DFT results

When AsP (P-3m1) is calculated with TM, the calculated band gap is 0.00 eV. In experiments on P0.5As0.5 (alloy, Cmce), the band gap is 0.26 eV (absorption edge from polarised infrared reflection).
When Al2BPAs2 (P3m1) (at p = 9 GPa) is calculated with r2SCAN meta-GGA, the calculated band gap is 0.79 eV.
When BaCO3 (Ama2) is calculated with HSE06 hybrid DFT, the calculated band gap is 6.00 eV.
We ran DFT-LDA on MoWSe2Te2 (P-6m2) and found that its calculated band gap is 0.67 eV.
When the yttrium palladium phosphide YPdP (P6_3/mmc) is calculated with HISS, the calculated band gap is 0.00 eV.
When CaMg3O4 (Cmmm) is calculated with HSE06 hybrid DFT, the calculated band gap is 5.83 eV.
We ran HSE06+D3(BJ) on Pt4S2Se5Te (P3m1) ((0001)-plane biaxial strain: +0.5%) (remark: doubtful: it relaxed to a cell whose proportions differ from the given one's by over 8%) and found that its calculated band gap is 0.00 eV.
We ran HSE03 on Cd3HgTe4 (Pm) and found that its calculated band gap is 0.88 eV. As measured, Cd0.75Hg0.25Te (alloy, F-43m) has an optical gap of 1.15 eV (film, electrodeposited as x = 0.72, annealed at 300 C with Hg loss, optical absorption).
When Ge8SiC (Imm2) ((001)-plane biaxial strain: -3.6%) is calculated with r2SCAN+D3(BJ)-ATM, the calculated band gap is 0.00 eV.
When CdHfN2 (R-3m) (-1.6% biaxial strain in the (0001) plane) is calculated with HSE12, the calculated band gap is 3.23 eV.
When Cd2Zn3Se3TeS (Cm) (in the Mg2Zn3Se3TeS lattice) is calculated with HSE06 hybrid DFT, the calculated band gap is 1.50 eV.
When the Cu-In compound Cu2In3 (P-3m1) is calculated with WC, the calculated band gap is 0.00 eV.